Computed values

| compound | symmetry | case | measured | method | volume [Å³/atom] |
|---|---|---|---|---|---|
| Li<sub>2</sub>VNbO<sub>6</sub> | R3 | - | - | DFT-PBE | 10 |
| Zr<sub>3</sub>TaAl<sub>2</sub>C<sub>2</sub> | P3m1 | - | - | DFT-PBE | 17 |
| EuRe<sub>2</sub>BSi | Cmcm | - | - | PBE+U | 17 |
| CdBe<sub>2</sub>Ge<sub>2</sub> | P4/nmm | - | - | PET-OMAD-S (machine-learned potential) | 15 |
| Hf3Ti2N5 | I4/mmm | - | - | DFT-PBEsol | 11 |
| Si3C | P3m1 | at 1.5 GPa | - | DFT-PBEsol | 14 |
| AlCl3 | C2/m | under an applied pressure of 4 GPa | AlCl3 (C2/m) at ambient pressure: volume = 22.09 Å³/atom (diffraction) | PBE+D3(BJ) | 20 |
| MgLa<sub>2</sub>O<sub>4</sub> | I4/mmm | - | - | DFT-PBE | 14 |